Computed values

When orthorhombic CoNi7Al8 (No. 47) (+1% biaxial (001) strain at constant perpendicular cell length) is calculated with DFT (PBE), the net magnetization is 0.04 μ_B/atom. When tetragonal FeCoNi (No. 107) is calculated with DFT (LDA), the net magnetization is 1.60 μ_B/atom. As measured, Fe0.3333Co0.3333Ni0.3333 (alloy, Fm-3m) has a saturation moment per atom of 1.7 μB (5 K, SQUID magnetometry). We ran DFT (PBEsol) on trigonal CrTiNbN3 (No. 164) (+1.2% [0001] uniaxial strain) and found that its net magnetization is 0.35 μ_B/atom. We ran PBE+U on La2MnSbO7 (Imma) and found that its net magnetization is 0.36 μ_B/atom. We ran DFT (PBE) on tetragonal MnPtNi6 (No. 123) (at a pressure of 20 GPa) and found that its net magnetization is 0.77 μ_B/atom. We ran DFT (PBEsol) on MnCdPI (P3m1) and found that its net magnetization is 0.99 μ_B/atom. When monoclinic FePdSb6 (No. 12) is calculated with DFT (PBE), the net magnetization is 0.00 μ_B/atom. We ran DFT (LDA) on corundum vanadium sesquioxide (No. 167) (+1.5% biaxial (0001) strain at constant perpendicular cell length) and found that its net magnetization is 0.41 μ_B/atom. We ran DFT (PBEsol) on a sheet of MnPSe3 and found that its net magnetization is 0.37 μ_B/atom. We ran DFT (PBE) on monoclinic CoPtGeSi (No. 6) (at the lattice parameters of PdPtGeSi) and found that its net magnetization is 0.01 μ_B/atom. When rhombohedral Co2MnNi3O8 (No. 166) is calculated with PBE+U, the net magnetization is 0.07 μ_B/atom. When tetragonal La2FeAlO6 (No. 123) is calculated with LDA+U (remark: doubtful), the net magnetization is 0.48 μ_B/atom. When hexagonal Mo3VTe8 (No. 187) (+3% biaxial (0001) strain at constant perpendicular cell length) is calculated with rev-vdW-DF2, the net magnetization is 0.07 μ_B/atom. When tetragonal Fe2Pt3Ni3 (No. 115) (ε_biax = -3% in the (001) plane) is calculated with AM05, the net magnetization is 1.16 μ_B/atom. We ran DFT (PBEsol) on ZnCr2Se4 (Fd-3m) and found that its net magnetization is 0.86 μ_B/atom. Measurements on it find a saturation moment per atom of 0.82 μB (spinel, in a saturating field, 5 K, magnetometry). We ran WC on orthorhombic BaCoSO (No. 63) and found that its net magnetization is 0.72 μ_B/atom.